Simulation summary

BaZnOS (space group P63mc) by SevenNet-l3i5 (machine-learned potential) -> average volume per atom 22.2 Å3/atom; vs experimental value: BaZnOS (Cmcm): volume 19.47 Å³/atom (240 K, diffraction)
Ba2ZnIn3 (space group Cm) by r²SCAN -> enthalpy of formation -0.54 eV per atom
Ti2AgAl3 (space group Cmmm), +1.5% biaxial strain in the (010) plane, other dimensions held by PET-OMat-S (machine-learned potential) (remark: without LO-TO splitting) -> ω_max(Γ) 311 cm^-1
MnCo2Sn (space group Fm-3m), -1.5% (001) biaxial strain by PBEsol+SOC -> net spin moment 1.25 μB/atom; vs experimental value: MnCo2Sn (Fm-3m): net moment 1.26 μB/atom (at 5 K, by SQUID magnetometry, on a polycrystal)
NbVW (space group I4mm) by WC -> N(E) within ~0.2 eV of E_F 1.070 states/eV per atom, mean Fermi velocity ⟨v_F⟩ 4.369 10⁵ m/s
Cd5Ag (space group P4/mmm) by HSE12s -> N(E) within ~0.2 eV of E_F 0.323 states/eV per atom
Sn2PtS3Se3 (space group P3m1), +2.4% uniaxial deformation along [0001] by LDA -> calculated electronic band gap 0.19 eV
L12 CrPd3, shear strain of +6.75% between the [110] and [001] directions by LDA (remark: not the ground state) -> net spin moment 0.62 μB/atom